r2SCAN gives cubic CaPbY4O8 (F-43m) a conduction-band effective mass of 0.69 m0.
HSE06 predicts that monoclinic Cs4NaLiB2P4 (Cm) has a photon energy at which the absorption coefficient reaches 10 μm⁻¹ of 2.758 eV, a reflectance R at λ = 589 nm of 18.70 %, an optical constant n at 589 nm of 2.524, a k at 589 nm of 0.000, an optical constant n at 193 nm of 1.555 and a k at 193 nm of 0.873.
revTPSS predicts that HfSiGe2O8 (C2/m) has a calculated minimum direct energy gap of 2.622 eV.
r2SCAN gives hexagonal BaCo2Ge (P6_3/mmc) (at 3 gigapascals) (remark: doubtful) a volume of 21 Å3/atom.
PBEsol gives orthorhombic ZrTi2Pd5 (Imm2) a calculated energy gap of 0.0 eV.
PBEsol predicts that orthorhombic TaNi2B4 (Immm) has a near-Fermi-level density of states (DOS, window half-width ≈ 0.2 eV) of 0.390 states/eV per atom, a G_VRH of 143.2 GPa, a VRH-averaged elastic modulus E of 368.9 GPa, a Poisson's ratio from the Hill-averaged bulk and shear moduli of 0.288, a longitudinal sound speed in the polycrystalline material of 7.098 km/s and a shear sound speed (polycrystalline) of 3.874 km/s.
r2SCAN gives tetragonal Y2Ir4InGe3 (P-4m2) a volume of 18 Å3/atom.
PET-OMat-S (machine-learned potential) predicts that triclinic Ag2CdSiS3Te (P1) has a total-energy difference E − E(ordered Cm) of -5.447 meV atom⁻¹.
PBEsol+SOC predicts that TaNiCo4 (F-43m) has a near-Fermi-level density of states (DOS, window half-width ≈ 0.2 eV) of 1.726 states/eV per atom, a highest spin moment of any atom of 0.948 μB and a magnitude of the largest atomic orbital magnetic moment of 0.068 μB.
LDA predicts that CSe2 (Cmce) (at 0.5 GPa) has a calculated minimum direct energy gap of 1.294 eV.
PET-MAD-S 1.6+D3(BJ) (machine-learned potential) predicts that Sr2MgI6 (C2/m) has a bulk modulus B0 of 13 GPa.
PBEsol predicts that orthorhombic Pt3Cu3Ga2 (Pmmm) (remark: without LO-TO splitting) has a highest Γ-point phonon frequency of 219 cm⁻¹.
r2SCAN gives tetragonal Nb2Rh2GaBi (I-42d) an elastic Debye temperature θD of 319.0 K.
PET-OMat-S (machine-learned potential) gives cubic Pt7In (Fm-3m) (remark: without LO-TO splitting) a highest Γ-point phonon frequency of 190 cm⁻¹.
HISS+SOC gives tetragonal Ba2Pt3CuSn4 (P-4m2) a calculated energy gap of 0.0 eV.
PBEsol predicts that coesite (SiO2) (C2/c) (-2.4% uniaxial strain along [001]) has a volume of 11 Å3/atom. Experimentally, unstrained SiO2 (C2/c) has a volume of 11.39 Å³/atom (diffraction).
HSE06 gives tetragonal Rb2CdSnTe4 (I-42m) a formation energy per atom of -0.8 eV per atom.
r2SCAN+rVV10 predicts that trigonal Hf2VSe3Te3 (P3m1) has a total magnetic moment per atom of 0.1 μB per atom.
M11 predicts that tetragonal GeCl4 (I-42m) (at 6 gigapascals) has a calculated energy gap of 10.3 eV.
MEAM (force field) gives trigonal Co2Pt (P-3m1) (+2% equibiaxial strain in (0001), other strain components zero) a strain energy Es of 15.94 meV atom⁻¹ and a mean biaxial stress (tension positive) of 9.408 GPa.
r2SCAN gives monoclinic Ba2MnP2O8 (C2/m) ((001) in-plane biaxial strain of -1.6%) a volume of 16 Å3/atom. In experiments on unstrained Ba2MnP2O8 (P21/c), the volume is 14.89 Å³/atom (diffraction).
PBEsol predicts that cubic ZnO2 (Pa-3) has a calculated energy gap of 2.2 eV. In the lab, ZnO2 (Pa-3) shows a band gap of 4.6 eV (nanostructure, optical absorption).
PBE0 gives pyrochlore La2Sn2O7 a calculated minimum direct energy gap of 5.160 eV. Experimentally, it has an optical gap of 3.93 eV (cubic, hydrothermal powder, 13 nm crystallites, from absorption edge, UV-vis diffuse reflectance).
WC gives TaAg2 (P6422) a near-Fermi-level density of states (DOS, window half-width ≈ 0.2 eV) of 0.654 states/eV per atom.
r2SCAN gives orthorhombic Pb2MgS3 (Amm2) a formation energy per atom of -0.9 eV per atom.
r2SCAN+D3(BJ) gives W3TaS2Se4Te2 (P3m1) (P3m1 order with 0% unlike pairs) a volume of 21 Å3/atom.
r2SCAN+rVV10 predicts that trigonal Sn3Br2I4 (P-3m1) has a unit-cell edge length a of 4.434 Å, a c of 20.41 Å, a calculated density of 4.889 g/cc, a mean NN distance of 3.104 Å, a minimum first-shell coordination distance d_min of Br of 3.004 Å and a first-shell Br bond distance (max.) of 3.004 Å.
r2SCAN predicts that tetragonal Hf3ZrO8 (P-4m2) has a volume of 11 Å3/atom.
r2SCAN gives trigonal Ca2YS3 (P-3m1) a formation energy per atom of -2.4 eV per atom.
rev-vdW-DF2 predicts that tetragonal NOIF4 (I4cm) (at 1 gigapascals) has a volume of 16 Å3/atom.
HSE06 predicts that SmCr2Si2 (I4/mmm) (remark: doubtful: the run may have ended in a false, metastable or unconverged electronic or spin state) has a total magnetic moment per atom of 1.1 μB per atom.
PET-MAD-S 1.6 (machine-learned potential) predicts that monoclinic La3Cu2Zn4 (C2/m) has a formation energy per atom of -0.3 eV per atom.